TPSS predicts that TaW2N3 [R32] (+3% biaxial strain in the (0001) plane, other dimensions held) has a density of states within about 0.2 eV of the Fermi level of 0.508 states/eV per atom.
PBE+D3(BJ) predicts that wurtzite AlN [P6_3mc] ((0001)-plane biaxial strain: +1.5%) has a volume of 10.6 Å³/atom. In experiments on unstrained AlN (P63mc), the volume is 10.43 Å³/atom (diffraction).
DFT (PBEsol) gives stannite-type Cu2CdSiTe4 (+2.4% [110] uniaxial strain, lateral dimensions fixed) an energy relative to the unstrained cell of 3.507 meV/atom.
DFT (PBE) predicts that Ba3NbTi2O9 [P4/mmm] has an energy of formation of -3.06 eV/atom.
revTPSS gives Ge3Si5C5Sn3 [P3m1] (+2% [1-100] uniaxial strain, lateral dimensions fixed) a calculated band gap of 0.00 eV.
DFT (PBE) predicts that tungsten iron nickel phosphide (W4FeNiP6) [C2/m] has an energy of formation of -0.40 eV/atom.
DFT (PBEsol) predicts that zinc-blende ZnS [F-43m] (-2.4% biaxial strain in the (001) plane) has a density of 4.292 g/cm³, a mean distance to the nearest neighbour of 2.306 Å, a shortest distance from Zn to its first shell of neighbours of 2.306 Å, a longest distance from Zn to its first shell of neighbours of 2.306 Å and a strain normal to the (001) plane of 2.869 %. In experiments on unstrained ZnS (zinc blende, F-43m), the density is 4.1 g/cm³ (average for mineral).
BLYP predicts that manganese nitride (Mn4N) [Pm-3m] (remark: doubtful) has a density of states within about 0.2 eV of the Fermi level of 1.093 states/eV per atom, a spin polarisation near the Fermi level of 54.24 % and a largest spin moment on one atom of 3.342 μB. Experimentally, Mn4N (Pm-3m) has an ordered moment of 3.8 μB (for Mn, 1a site).